{"compound": "orthorhombic Cr₂Pt₅Al", "space_group": "Cmmm, orthorhombic", "method": "DFT (PBE)", "cell volume per atom [Å³/atom]": 14.9}
{"compound": "monoclinic BiCl₃", "space_group": "P2₁/c, monoclinic", "method": "r2SCAN+D4", "cell volume per atom [Å³/atom]": 26.2, "measured": "BiCl3 (Pna21): volume = 27.58 Å³/atom (diffraction)"}
{"compound": "tetragonal EuPtGe₃", "space_group": "I4mm, tetragonal", "method": "DFT (PBE)", "cell volume per atom [Å³/atom]": 20.6, "measured": "volume = 20.05 Å³/atom (293 K, diffraction)"}
{"compound": "orthorhombic Rb₂CrCl₄", "space_group": "Cmce, orthorhombic", "method": "r2SCAN+rVV10 fit to orders", "width of the magnon spectrum from mapping the energies of magnetic orders onto a spin model [meV]": 127, "Weiss temperature θ from a fit to spin-configuration energies [K]": 491, "measured": "Curie-Weiss temperature = 92 K (orthorhombically distorted K2NiF4 type)"}
{"compound": "tetragonal Be₃P₂", "space_group": "P4₂/nmc, tetragonal", "method": "r2SCAN meta-GGA", "ΔH_f [eV per atom]": -0.33}
{"compound": "LaInS2", "space_group": "R-3m", "method": "r2SCAN+rVV10", "ΔH_f [eV per atom]": -1.62}
{"compound": "BaYbTe2", "space_group": "R-3m", "method": "DFT (PBE)", "calculated bandgap energy [eV]": 0.00}
{"compound": "tetragonal ScHf₂Fe₆", "space_group": "I4₁/amd, tetragonal", "method": "r2SCAN meta-GGA", "total magnetic moment per atom [Bohr magnetons per atom]": 1.18}